| Crystal | Symmetry | Method | Result | experiment |
|---|---|---|---|---|
| V4Sn2CN | P-3m1, #164 | r2SCAN | electron occupation of the 2p subshell per carbon atom 3.3; band center ε_2p − E_F of occupied C states -4.42 eV; electron occupation of the 2p subshell per nitrogen atom 4.2; band center ε_2p − E_F of occupied N states -5.91 eV | - |
| C9H11AlO2S | P-1, #2 | r²SCAN+rVV10 | C45 0.4 GPa; C46 -2.3 GPa; C56 -2.6 GPa | - |
| Na2SrCoO4 | I-4, #82 | r²SCAN+U | splitting between the top valence band and the next same-spin band 0.00 eV | - |
| Ag4SbTe4 | C2/m, #12 | r²SCAN+rVV10 | Re(ε) at 633 nm 13; imaginary relative permittivity (2nk) at 633 nm 15 | - |
| FrAmCl6 | R-3m | r²SCAN+rVV10 | electron occupation of the 6d subshell per americium atom 2.3; electron occupation of the 5f subshell per americium atom 6.0; occupied Am 5f band center relative to the valence band maximum -1.29 eV; electron occupation of the 3p subshell per chlorine atom 5.3; occupied Cl 3p band center relative to the valence band maximum -1.44 eV | - |
| BaYFe4O7 | P2_1, #4 | r²SCAN+U | opposite-spin valence band edge below the VBM 0.08 eV; conduction band edge splitting ΔE_c between spin channels 0.20 eV | - |
| Zr2Ru5SiB2 | P4/mbm, #127 | r2SCAN | zirconium 4d density of states at the Fermi energy per eV per zirconium atom 0.32; ruthenium 4d density of states at the Fermi energy per eV per ruthenium atom 0.43; silicon 3p density of states at the Fermi energy per eV per silicon atom 0.12; boron 2p density of states at the Fermi energy per eV per boron atom 0.082 | - |
| Nb2MoRh | P4/mmm, #123 | r2SCAN | unscreened plasma frequency 5.64 eV; rms band velocity at the Fermi level 5.00 ×10⁵ m/s; figure of merit ρ_0λ 8.34 ×10⁻¹⁶ Ω m²; ω_p,min 5.52 eV; maximum plasma energy ħω_p 5.88 eV; best-axis ρλ 7.60 ×10⁻¹⁶ Ω m² | - |
| Sr2NiIr3As4 | P-4m2, #115 | r2SCAN | absorption cross section per unit volume of a small sphere in water from 400 to 700 nm 25 μm²/μm³; absorption cross section per unit volume of a small sphere in water from 700 to 1350 nm 6.7 μm²/μm³ | - |
| BaSnO3 | Pnma, #62 | r2SCAN | G 25.5 GPa; elastic modulus 67.3 GPa; Poisson's ratio (μ) 0.32; density 5.52 g cm⁻³; bulk modulus B 56.9 GPa; universal anisotropy index (5G_V/G_R + K_V/K_R − 6) 1.7 | BaSnO3 (Pm-3m): shear modulus = 99.9 GPa (ceramic, 298 K, 95% dense), Young's modulus = 244 GPa (powder, ultrasonic pulse-echo), Poisson's ratio = 0.22 (ceramic, 298 K, 95% dense, derived from measured E and G), density = 7.24 g/cm³; BaSnO3 (cubic perovskite, Pm-3m): bulk modulus = 178 GPa (powder, high-pressure x-ray diffraction) |
| Sc2Mg2Zn | I4/mmm, #139 | r2SCAN | unscreened plasma frequency 3.08 eV; rms band velocity at the Fermi level 3.34 ×10⁵ m/s; figure of merit ρ_0λ 19.0 ×10⁻¹⁶ Ω m²; ω_p,min 2.65 eV; maximum plasma energy ħω_p 3.27 eV; best-axis ρλ 17.6 ×10⁻¹⁶ Ω m² | - |
| SrB2S4 | Cc | HSE06 | calculated min. direct gap 3.87 eV; calculated SOC-corrected band gap 3.66 eV | - |